{"compound": "InOBr", "space_group": "Pmmn", "system": "sheet, 1 layer", "method": "rev-vdW-DF2", "valence band maximum below the vacuum level [eV]": 7.27}
{"compound": "Ga2Al2GeO8", "space_group": "C2/m", "system": "(001) surface, 22.9 Å film", "method": "LDA", "valence band maximum below the vacuum level [eV]": 7.03}
{"compound": "rutile-type magnesium hydride (001)", "system": "t_film = 12.0 Å", "method": "PBE", "valence band maximum below the vacuum level [eV]": 5.44}
{"compound": "2H-silicon carbide (11-20)", "system": "H-terminated 4.6 Å slab", "method": "BLYP+D3", "valence band maximum below the vacuum level [eV]": 5.35}
{"compound": "CsAgCl2", "space_group": "Cmcm", "system": "(001) surface, 11.6 Å film", "method": "PBE+D4", "valence band maximum below the vacuum level [eV]": 5.47}
{"compound": "wurtzite AlSb", "space_group": "P63mc", "system": "(11-20) surface, 8.7 Å film", "method": "PBEsol", "valence band maximum below the vacuum level [eV]": 5.08, "measured": "AlSb (phase not stated): ionisation energy = 5.22 eV (photothreshold)"}
{"compound": "HfZrS3Se", "space_group": "Pm", "system": "free-standing 2D crystal, N = 2 layers", "method": "rev-vdW-DF2", "remark": "doubtful", "valence band maximum below the vacuum level [eV]": 6.33}
{"compound": "Sb2SeTe2", "space_group": "R3m", "system": "free-standing 2D crystal, N = 2 layers", "method": "HSEsol", "remark": "doubtful", "valence band maximum below the vacuum level [eV]": 4.63}
{"compound": "MgCdSe2 (11-20)", "space_group": "R3m", "system": "t_film = 8.6 Å", "method": "r2SCAN", "valence band maximum below the vacuum level [eV]": 6.29}
{"compound": "Li5AlO4", "space_group": "Pmmn", "system": "(010) surface, 6.4 Å film", "method": "WC", "valence band maximum below the vacuum level [eV]": 4.73}
{"compound": "orthorhombic Sb2Se3", "space_group": "Pnma", "system": "sheet, 2 layers", "method": "rVV10", "valence band maximum below the vacuum level [eV]": 5.24, "measured": "Sb2Se3 (orthorhombic, Pbnm setting, Pnma): ionisation energy = 5.13 eV ((100) face, XPS valence band edge and secondary electron cut-off)"}
{"compound": "BaSrO2 (110)", "space_group": "P4/mmm", "system": "t_film = 10.7 Å", "method": "revPBE", "valence band maximum below the vacuum level [eV]": 2.30}